Computed values

Task: estimate the DFT-PBEsol result for the (0 1 0) facet of thenardite (Na2SO4) (film 12.2 angstroms in thickness).
Answer: ionization potential (IP) 6.43 eV

Q: What does PET-OMat-S (machine-learned potential) give for In_Ti in 1T-TiSe2 (1-in-9 replacement) (remark: doubtful: it includes the strain energy of another functional's geometry)?
A: The energy of substitution is 2.88 eV.

Measurements on the (110) surface of GaAs (F-43m) find a surface energy of 0.86 J/m² (zinc-blende, (110) face).
Q: What does SCAN give for the (1 1 0) facet of zinc-blende GaAs in No. 216 (film 4.0 angstroms in thickness) (remark: doubtful: it includes the strain energy of another functional's geometry)?
A: The surface energy is 0.58 J/m^2.

Q: What does DFT-PBEsol give for orthorhombic Ni2PtFe in No. 65?
A: The DOS within ~0.4 eV of E_F is 1.021 states/eV per atom, the degree of spin polarisation around E_F is -52.72 % and the highest spin moment of any atom is 2.926 μB.

Q: What does DFT-PBE give for the (11-20) facet of trigonal Hg2MgS2Se in No. 156 (film 8.5 angstroms in thickness)?
A: The EA is 4.61 eV.

Task: estimate the DFT-PBE result for the (1 1 1) facet of cubic Fe3Ge in No. 221 (film 4.1 angstroms in thickness).
Answer: net magnetization 1.70 Bohr magnetons per atom

Q: What does PBE+D3(BJ) give for rhombohedral WSSe in No. 160?
A: The lattice parameter a is 3.218 Å, the cell length c is 18.60 Å, the calculated density is 8.806 g cm⁻³, the mean nearest-neighbour distance is 2.452 Å and the mean interlayer distance is 6.199 Å.

Task: estimate the DFT-PBEsol result for the (1 1 0) facet of tetragonal ordered Sc0.8In0.2N in No. 139 (film 6.8 angstroms in thickness).
Answer: computed band gap 0.92 eV

Task: estimate the DFT (LDA) result for Sb substituting for Se in Hf3S4Se2 in P-3m1 (1 in 8) (remark: doubtful: the moment doesn't fit the electron count, so bands are partly filled on this k-mesh).
Answer: total magnetization of the cell 0.556 μB and highest spin moment of any atom 0.222 μB

Q: What does PBE0@PBE give for a neutral O vacancy (next to 1 Hf and 1 Zr) in Hf3ZrO8 in I-42m (24-atom cell)?
A: The computed maximum bandgap in the neighbourhood of the Fermi energy is 3.463 eV and the computed electronic gap between occupied and empty levels is 2.837 eV.

When MoP2 (Cmc21) is measured, the bulk modulus is 238 GPa (equation-of-state fit to compression data).
Task: estimate the MACE-MPA-0 (machine-learned potential) result for monoclinic MoP2 in No. 12.
Answer: bulk modulus B_0 167 GPa

Q: What does DFT (r2SCAN) give for the (1 0 0) facet of tetragonal ordered In0.75Ga0.25Te in No. 121 (film 12.4 angstroms in thickness)?
A: The EA is 4.68 eV.

Q: What does DFT-PBEsol give for the (0 1 0) facet of marcasite CrSb2 (film 6.8 angstroms in thickness)?
A: The DOS within ~0.2 eV of E_F is 0.706 states/eV per atom, the degree of spin polarisation around E_F is 45.37 % and the highest spin moment of any atom is 3.334 μB.

Q: What does PBE+D3(BJ) give for the (11-20) surface of RbKH2 in R-3m (4.1 Å film)?
A: The computed E_g (direct) is 2.439 eV.

Q: What does vdW-DF-cx give for the (100) surface of LaPdGa3 in I-4m2 (8.5 Å film)?
A: The DOS within ~0.2 eV of E_F is 0.419 states/eV per atom.

Experimentally, PtAs2 (Pa-3) has a formation enthalpy of -176 kJ/mol (give or take 0.051, at 298 K, from decomposition pressures by torsion effusion).
Q: What does DFT-PBEsol give for PtAs2 in C2/m?
A: The enthalpy of formation is -0.15 eV per atom.

Q: What does PET-MAD-S 1.6 (machine-learned potential) give for orthorhombic ordered Sc0.25In0.25Al0.25Ga0.25N in No. 74?
A: The average volume per atom is 10.3 Å³/atom.

Q: What does DFT-PBE give for hexagonal Al3Ir in No. 194?
A: The DOS within ~0.4 eV of E_F is 0.228 states/eV per atom.

Task: estimate the DFT-PBEsol result for Mg_In in cubic InAgAu in No. 216 (1-in-8 replacement) (remark: doubtful).
Answer: DOS within ~0.4 eV of E_F 0.372 states/eV per atom

Task: estimate the DFT-PBE result for the (11-20) facet of rhombohedral AuPd in No. 166 (film 9.8 angstroms in thickness) (remark: doubtful: it includes the strain energy of another functional's geometry).
Answer: surface energy 1.22 J/m^2

Q: What does DFT-PBEsol give for V_Cu^0 in rhombohedral CuCo in No. 166 (calculated in a cell of 32 atoms)?
A: The average outward displacement of the defect's nearest neighbors is -0.038 Å and the maximum host-atom displacement is 0.053 Å.

Experiment gives SrSb2O6 (P-31m) a = 5.272, c = 5.366 Å (294 K, diffraction).
Task: estimate the DFT-PBE result for rosiaite-type SrSb2O6.
Answer: lattice parameter a 5.367 Å and cell length c 5.457 Å

Task: estimate the hybrid DFT (HSE06) result for Cd_Na (site 2 of 3) in trigonal AgNaCl2 in No. 156 (dopant: Cd, 11.1%) (remark: doubtful).
Answer: total magnetization of the cell 0.999 μB

Task: estimate the DFT-PBEsol result for H_i^0 in monoclinic ReKO4 in No. 15 (calculated in a cell of 24 atoms).
Answer: computed maximum bandgap in the neighbourhood of the Fermi energy 2.906 eV and computed electronic gap between occupied and empty levels 0.577 eV